Calculated properties

## Fe4Co3Pd (space group Im-3m), neutral missing Co atom (VCo), 32-atom cell
DFT-r2SCAN results
remark: doubtful
net spin moment of the cell: 70.23 μB

## TaRhTe2S2, 2D sheet
RPBE results
remark: doubtful: it includes the strain energy of another functional's geometry
energy of mixing from TaRhTe4 and TaRhS4 as such sheets: -46.27 meV/atom

## Rh3Si2, (0001) film, about 10 Å thick, with Ni for the outermost Rh
DFT-PBEsol results
work function: 4.61 eV

## Ta2CuAl(110) slab (space group Pmmm), 9.3 Å film
DFT-PBE results
density of states within about 0.2 eV of the Fermi level: 0.828 states/eV per atom

## SnSi3C4 (space group P-43m), neutral Si antisite on the C site (SiC), 32-atom cell, from the pure elements
DFT-PBEsol results
formation energy: 2.87 eV

## β-HgS(110) slab, 12.5 Å film
DFT-PBEsol results
electron affinity: 5.10 eV

## TiSnS4, 2D sheet
RPBE results
electron affinity: 6.21 eV

## AlB2-type YB2
DFT-PBE results
resistivity times mean free path, ρλ (along c): 14.45 10⁻¹⁶ Ω m²

## GaIn4Sb5 (space group Imm2)
PET-OMAD-S (machine-learned potential) results
formation energy: -0.08 eV/atom

## NbP (space group I41md), Se-for-P substitution (SeP), under -2% of biaxial strain in the (001) plane, 1 in 18
DFT-PBEsol results
remark: doubtful: it includes the strain energy of another functional's geometry
substitution energy: 0.69 eV

## MgTiO3, neutral Ti-on-Mg antisite in a sheet, 30-atom cell
DFT-r2SCAN results
height between the outermost atoms: 3.200 Å
mean outward shift of the defect site's first shell of neighbours: -0.106 Å
largest shift of a host atom: 0.146 Å

## LiInO2 (space group I41/amd)
HSE03 results
calculated widest gap near the Fermi level: 3.145 eV
calculated gap between filled and empty levels: 3.145 eV
measured: optical gap 4.0 eV (from a Tauc plot, at an unstated temperature, by diffuse reflectance, on a powder)

## CaCl2-type TiO2 (space group Pnnm), F-for-O substitution (FO), under -1.5% of biaxial strain in the (100) plane, 1 in 32
AM05 results
calculated widest gap near the Fermi level: 1.932 eV
calculated gap between filled and empty levels: 0.000 eV
measured: undoped TiO2 (phase not stated): band gap 3.2 eV (pure)

## NbWO4, slab model of the (100) surface, about 11 Å thick ({110} on the underlying tetragonal axes), with S for the outermost O
DFT-r2SCAN results
work function: 5.04 eV

## 3R-MoSSe (space group R3m), 2D sheet, 4 layers
SCAN results
remark: doubtful
electron affinity: 3.68 eV

## CoAg(11-20) slab (space group R-3m), 8.1 Å film
DFT-PBE results
net magnetic moment: 0.86 μB/atom